We ran HSE on Sr$_{2}$Ni$_{3}$AuZn$_{4}$ [Amm2] and found that its cell volume per atom is 18.9 Å³/atom.
We ran GGA-PBEsol on Au$_{2}$HgGeTeSSe$_{2}$ [P1] and found that its cell volume per atom is 25.0 Å³/atom.
When MnPd$_{8}$ [I4/mmm] is calculated with r²SCAN, the cell volume per atom is 14.9 Å³/atom.
We ran GGA-PBEsol on VRhIn [P4/nmm] and found that its cell volume per atom is 16.1 Å³/atom.
When TiV4W [F-43m] is calculated with r²SCAN, the cell volume per atom is 14.3 Å³/atom.
We ran GFN1-xTB (tight binding) on 2H-WSe$_{2}$ (ε_[11$\bar{2}$0] = -0.5%, uniaxial) and found that its cell volume per atom is 18.8 Å³/atom. Experiment gives unstrained WSe2 (P63/mmc) a volume of 20.26 Å³/atom (diffraction).
When Sr$_{2}$Ca$_{2}$Pb$_{2}$P$_{2}$BiSb [Cm] is calculated with optB88-vdW, the cell volume per atom is 33.6 Å³/atom.
When Ba$_{6}$Se$_{3}$Te$_{2}$S [C2/m] is calculated with TM, the cell volume per atom is 37.6 Å³/atom.
We ran GGA-PBEsol on Ga$_{2}$AlN$_{3}$ [P3m1] (ε_[0001] = +1.5%, uniaxial) and found that its cell volume per atom is 11.2 Å³/atom.
We ran GGA-PBEsol on Al$_{3}$AsSb$_{2}$ [P3m1] (under 2 GPa) and found that its cell volume per atom is 26.1 Å³/atom.
When Ba2AgAuO4 [C2/m] is calculated with GGA-PBEsol, the cell volume per atom is 17.5 Å³/atom.
We ran r²SCAN on Hf$_{2}$MoAg [P4/mmm] and found that its cell volume per atom is 19.0 Å³/atom.
We ran r²SCAN on Al$_{3}$P$_{2}$As [Imm2] and found that its cell volume per atom is 21.2 Å³/atom.
When Sc2Ni2Si [Immm] (-2.25% biaxial strain in the (001) plane) is calculated with GGA-PBEsol, the cell volume per atom is 14.7 Å³/atom.
We ran SG4 on SrPdCuGe2 [I-4m2] (at 8 GPa) and found that its cell volume per atom is 17.4 Å³/atom.
We ran DFT-LDA on CuAgGa2Se4 [I-4] and found that its cell volume per atom is 22.1 Å³/atom.
We ran MACE-MPA-0 (machine-learned potential) on LaEr$_{2}$In [P4/mmm] and found that its cell volume per atom is 29.9 Å³/atom.
We ran SCAN+rVV10 on BaPdZnGa [R3m] and found that its cell volume per atom is 23.9 Å³/atom.
When SrTiF$_{6}$ [R$\bar{3}$m] (-0.75% isotropic strain within the (0001) plane) is calculated with r²SCAN, the cell volume per atom is 12.8 Å³/atom.
When akimotoite (MgSiO3) [R-3] (+3% uniaxial strain along [0001]) is calculated with PET-OMAD-S (machine-learned potential), the cell volume per atom is 9.0 Å³/atom. Experimentally, unstrained MgSiO3 (R-3) has a volume of 8.75 Å³/atom (diffraction).
When V5Cr [Cmmm] is calculated with HSE, the cell volume per atom is 12.7 Å³/atom.
When Sr2CdI6 [P-31m] is calculated with MACE-MPA-0+D3(BJ) (machine-learned potential), the cell volume per atom is 41.8 Å³/atom.
When MnIr$_{8}$ [I4/mmm] is calculated with GGA-PBEsol, the cell volume per atom is 13.8 Å³/atom.
We ran HSE on ZnCd$_{3}$SSe$_{2}$Te [Cm] and found that its cell volume per atom is 27.9 Å³/atom.